orthorhombic TlI: calculated and measured properties

### Melting point
| source | value | notes |
|---|---|---|
| expt. | 440 °C, or 713 K | - |
| expt. | 426 °C, or 699 K | - |
| expt. | 441.7 °C, or 714.8 K | - |
| expt. | 442 °C, or 715 K | - |
| r2SCAN | 538.3 K | calculated |

### Volume
| source | value | notes |
|---|---|---|
| expt. | 38.86 Å³/atom | diffraction |
| PBEsol | 36.95 Å³/atom | calculated |
| PET-MAD-S 1.6 (machine-learned potential) | 40.1 Å³/atom | calculated |
| LDA | 34.61 Å³/atom | calculated |
| r2SCAN | 40.22 Å³/atom | calculated |
| PET-OMat-S (machine-learned potential) | 42.42 Å³/atom | calculated |
| PBE | 42.45 Å³/atom | calculated |
| optB86b-vdW | 38.62 Å³/atom | calculated |
| optB88-vdW | 39.69 Å³/atom | calculated |
| revTPSS | 38.89 Å³/atom | calculated |
| rev-vdW-DF2 | 38.96 Å³/atom | calculated |
| r2SCANh | 40.27 Å³/atom | calculated |
| r2SCAN+rVV10 | 38.2 Å³/atom | calculated |
| PET-OMAD-S (machine-learned potential) | 36.84 Å³/atom | calculated |
| revPBE | 44.45 Å³/atom | calculated |

### Formation energy
| source | value | notes |
|---|---|---|
| expt. | -124 kJ/mol, or -0.643 eV/atom | formation enthalpy, II, 298 K |
| expt. | -123.8 kJ/mol, or -0.6416 eV/atom | formation enthalpy, 298 K |
| r2SCAN+rVV10 | -0.724 eV/atom | calculated |
| PET-OMAD-S (machine-learned potential) | -0.708 eV/atom | calculated |
| HSE06+D3 | -0.677 eV/atom | calculated |
| rev-vdW-DF2 | -0.865 eV/atom | calculated |
| PBE | -0.752 eV/atom | calculated |
| revTPSS | -0.693 eV/atom | calculated |
| r2SCANh | -0.782 eV/atom | calculated |
| optB86b-vdW | -0.636 eV/atom | calculated |
| LDA | -0.829 eV/atom | calculated |
| revPBE | -0.917 eV/atom | calculated |
| r2SCAN | -0.755 eV/atom | calculated |

### Debye temperature
| source | value | notes |
|---|---|---|
| expt. | 103 K | polycrystal, calorimetric, specific heat at 1.7-20 K |
| PBEsol | 104.2 K | calculated |
| r2SCAN+rVV10 | 107 K | calculated |